formula; symmetry; system; theory; result; observed
GaVF6; R-3; ε_biax = +2.25% in the (0001) plane; r2SCAN; "max. atomic spin moment ms 1.656 Bohr magnetons; strain energy 1.553 meV per atom; average in-plane stress (σxx + σyy)/2 (tensile > 0) 0.890 GPa"; -
FrOsF6; R-3m; -; MS-B86bl; max. atomic spin moment ms 2.247 Bohr magnetons; -
Sn2ZnMnO6; R3; -; HSE06; max. atomic spin moment ms 4.397 Bohr magnetons; -
Na2RuI6; R-3; -; rVV10+SOC; "max. atomic spin moment ms 1.114 Bohr magnetons; max. abs. orbital moment on a single atom 0.249 Bohr magnetons"; -
CoCaOS; Cmc2_1; +4.5% shear, axes [010] and [100]; r2SCAN+rVV10; "max. atomic spin moment ms 2.240 Bohr magnetons; strain energy 4.084 meV per atom; τ 1.766 GPa"; unstrained CoCaOS (P63mc): ordered moment 2.72 μB (for Co, 8 K, neutron powder diffraction)
cesium hexafluoroosmate(V) (CsOsF6); R-3m; +1.2% shear, axes [1-100] and [11-20]; HSE06; "max. atomic spin moment ms 1.727 Bohr magnetons; strain energy 0.056 meV per atom; τ 0.079 GPa"; -
Hg2CuAs2O8; P-1; -; LDA; max. atomic spin moment ms 0.000 Bohr magnetons; -
nickel carbodiimide (NiCN2); P-6m2; -; r2SCAN; max. atomic spin moment ms 1.547 Bohr magnetons; -